Simulation summary

1. tetragonal Al2InP2As (I-4m2, tetragonal): GGA-PBEsol (remark: doubtful) mean electron mass 0.33 electron masses
2. rhombohedral tin zirconium iodide SnZrI6 (R-3, rhombohedral): HSE energy of formation -0.9 eV per atom
3. IrGaGe (F-43m): SCAN energy of formation -0.4 eV per atom
4. rhombohedral ZnCAs2 (R-3m, rhombohedral): r²SCAN volume 21 Å³ per atom
5. monoclinic NbSe3S8 (C2, monoclinic): r²SCAN+D3(BJ) (remark: doubtful: the cell and its end members may not have kept one structure) energy of mixing from SeS2 and NbS2 in the C2 structure 231.3 meV/atom
6. rhombohedral ZrSi5C6 (R3, rhombohedral): GGA-PBEsol static permittivity 16
7. hexagonal Mg4IrAuSn2 intermetallic (P-6m2, hexagonal): HSE (remark: doubtful: it includes the strain energy of another functional's geometry) energy of formation -0.4 eV per atom
8. tetragonal YZrInGa intermetallic (P4mm, tetragonal), constrained to the ScZrInGa lattice: GGA-PBEsol density of states within about 0.2 eV of the Fermi level 0.819 states/eV per atom, Drude plasma energy (mean over directions) 4.300 eV, Drude plasma energy (in the basal plane) 4.841 eV, Drude plasma energy (along c) 2.932 eV, resistivity times mean free path, ρλ (mean over directions) 12.40 10⁻¹⁶ Ω m², resistivity times mean free path, ρλ (in the basal plane) 9.622 10⁻¹⁶ Ω m²
9. M-Ta3LiO8: r²SCAN lattice constant a 9.429 Å, lattice constant b 11.56 Å, lattice constant c 5.045 Å, density 8.185 g/cm³, mean distance to the nearest neighbour 1.920 Å, β of the conventional cell 90.94 ° [measured: a = 9.41, b = 11.521, c = 5.051 Å (neutron powder diffraction, on the paper's own axes)]
10. rhombohedral rubidium gold hydride Rb2AuH (R-3m, rhombohedral): HSE calculated smallest direct gap 2.932 eV
11. cubic TiRuPtAl intermetallic (F-43m, cubic): GGA-PBEsol calculated band gap 0.0 eV
12. rhombohedral bismuth gallium fluoride BiGaF6 (R-3, rhombohedral), +1% (11-20) biaxial strain: GLLB-SC calculated smallest direct gap 7.917 eV
13. monoclinic calcium rhodium carbide Ca3RhC4 (C2/m, monoclinic): r²SCAN lowest optical phonon at the zone centre (negative if imaginary) 65.21 cm⁻¹
14. wurtzite BeS (P63mc), at 4 GPa: PET-OMat-S (machine-learned potential) volume 14 Å³ per atom
15. Sn2VS3Se3 (P3m1), at 1 GPa: HSE calculated band gap 0.0 eV
16. tetragonal BeGeN2 (I-42d, tetragonal): GGA-PBEsol (remark: doubtful) mean electron mass 0.37 electron masses